First-principles data

1. Ta3Cu2 (Fmmm): r2SCAN volume 16 Å3/atom
2. Pb₅STeSe₃ (Imm2): PBEsol volume 29 Å3/atom
3. EuCoO3 (Pnma): PBEsol volume 10 Å3/atom
4. Ga₆La₃SiGe₅ (R3): PET-OMat-S (machine-learned potential) volume 23 Å3/atom
5. Pt₂Rh (I4₁/amd): PBEsol volume 15 Å3/atom
6. CoPd5 (Cmmm): PBEsol volume 14 Å3/atom
7. FeOsP₂ (Pmc2₁): MS-B86bl volume 12 Å3/atom
8. YNaRbCsCl₆ (F4̄3m): SevenNet-0 (machine-learned potential) volume 32 Å3/atom
9. TiHfSc₄O₁₀ (Amm2): r2SCAN volume 13 Å3/atom
10. Fe₂Pd₅Ni (I4/mmm): PET-OMat-S (machine-learned potential) volume 14 Å3/atom
11. SnAgNi₂ (Ama2): PET-OMat-S (machine-learned potential) volume 15 Å3/atom
12. ordered MgTe₀.₂₅Se₀.₇₅ (Pm3̄m): PBEsol volume 22 Å3/atom
13. V5Mo (C2/m): MACE-MPA-0 (machine-learned potential) volume 14 Å3/atom
14. CdCaI₄ (C2/m): HSE06+D3 volume 40 Å3/atom
15. AlCuBr₄ (C2): PET-OMat-S (machine-learned potential) volume 32 Å3/atom; vs expt.: AlCuBr4 (P-42c): volume = 29.04 Å³/atom (293 K, diffraction)
16. GdY2Ag3In3 (Amm2): PBEsol volume 23 Å3/atom
17. Na₂RbCsSeS (Imm2): MACE-MPA-0 (machine-learned potential) volume 32 Å3/atom
18. Cu₃NiTi₄ (Pmm2): r2SCAN volume 14 Å3/atom
19. GaCo₃Sc₂ (P6₃/mmc): PBEsol (remark: doubtful: it relaxed to a cell whose proportions differ from the given one's by over 8%) volume 14 Å3/atom
20. Fe₄TaHf₅ (P4/mmm): MACE-MPA-0 (machine-learned potential) volume 16 Å3/atom
21. HgMg₂O₃ (C2/m): MACE-MPA-0+D3(BJ) (machine-learned potential) volume 11 Å3/atom
22. Ga₃Pd₂NiMg₃ (P6̄2m): PBEsol volume 16 Å3/atom
23. Cu3Zn (Pm-3m): r2SCAN volume 12 Å3/atom
24. Hf3Zn2Pb (P4/mmm): MACE-MPA-0 (machine-learned potential) (remark: doubtful: it relaxed to a cell whose proportions differ from the given one's by over 8%) volume 20 Å3/atom